Simulation summary

- lithia [P4$_2$/mnm]: MACE-MPA-0 (machine-learned potential) atomic volume 9.8 Å³ per atom; vs observed: Li2O (Fm-3m): volume = 8.19 Å³/atom (diffraction)
- Al1 Ga3 Se6 [P1]: HSE06 (remark: without LO-TO splitting) highest-frequency Γ mode without LO–TO splitting 405 cm⁻¹
- Ni2 Sr1 Zr1 [P4/mmm]: MS0 atomic volume 19.7 Å³ per atom
- Ge1 O8 Si1 Sn2 [Imm2]: PBEsol CBM effective mass 0.24 m_e
- As4 Bi2 Ga3 In3 [P3m1]: PBEsol ΔH$_f$ -0.08 eV per atom
- Cu1 Ga2 Pd3 [P4/mmm]: HSE06 (remark: without LO-TO splitting) highest-frequency Γ mode without LO–TO splitting 201 cm⁻¹
- Ag1 Al3 Sc4 [I4/mmm]: PET-OMat-S (machine-learned potential) (remark: doubtful: it relaxed to a cell whose proportions differ from the given one's by over 8%) ΔH$_f$ -0.41 eV per atom
- cooperite (platinum monosulfide): AM05 calculated E$_g$ 0.25 eV; vs observed: optical gap = 0.8 eV (298 K)